First-principles data

DFT-r2SCAN run on tetragonal Al2AgTi [#123], at 6 GPa finished: calculated band-gap energy = 0.00 eV
SevenNet-0 (machine-learned potential) run on tetragonal Ni6PtFe [#123] finished: single-crystal elastic constant C44 = 91.60 GPa, ν (Hill average) = 0.376, aggregate compressional wave velocity VP = 5.152 km/s, polycrystalline shear wave velocity = 2.300 km/s, ΘD (elastic) = 341.9 K
PET-MAD-S 1.6 (machine-learned potential) run on KInZr2O6 [P4/mmm], at 5 GPa finished: volume per atom = 13.5 Å3/atom
DFT-PBE run on monoclinic AlAgSeTe [#9], (001)-plane biaxial strain: -1.2% finished: total energy per atom referenced to zero strain = 1.259 meV/atom, average in-plane stress (σxx + σyy)/2 (tensile > 0) = -0.593 GPa
DFT (LDA) run on monoclinic Ge2Sc2Te5 [#8] finished: volume per atom = 27.5 Å3/atom
DFT (LDA) run on trigonal WHf4 [#164], at 0.5 GPa finished: electronic DOS in a window of about ±0.2 eV centered on the Fermi energy = 0.971 states/eV per atom
WC run on SrHfO3 [R3m], on the lattice of SrTiO3 finished: calculated Eg^dir = 3.880 eV; vs experiment: SrHfO3 (Pnma): band gap 6.1 eV (film, spectroscopic ellipsometry)
DFT-PBE run on fluorite-type cobalt disilicide [#225], at 6 GPa (remark: without LO-TO splitting) finished: top zone-centre optical mode = 351 cm^-1
DFT-PBE run on hexagonal pentavanadium trisilicide (V5Si3) [#193] finished: net spin moment = 0.10 μB/atom
DFT-PBE run on GaInPSb [Pmm2] finished: longest Ga–neighbour distance in the first coordination sphere = 2.658 Å
DFT-PBEsol run on orthorhombic disilver sulfide (Ag2S) [#63], (001)-plane biaxial strain: -0.8% finished: calculated Eg^dir = 0.987 eV; vs experiment: unstrained Ag2S (monoclinic phase I (distorted anti-PbCl2 type), P21/c): band gap 0.9 eV (synchrotron IR transmission)
DFT (LDA) run on monoclinic Ti2WHfSi4 [#6] finished: calculated band-gap energy = 0.00 eV
DFT-r2SCAN run on monoclinic Ni3PdGeSi3 [#6], (100)-plane biaxial strain: -1% finished: volume per atom = 12.9 Å3/atom
optB88-vdW run on orthorhombic AlB2N3 [#36], at 4 GPa finished: volume per atom = 7.2 Å3/atom
r2SCAN+rVV10 run on Ti4SiGe3 [Cm] finished: volume per atom = 17.0 Å3/atom
SevenNet-0 (machine-learned potential) run on monoclinic LuYSi2O7 [#5] finished: volume per atom = 13.1 Å3/atom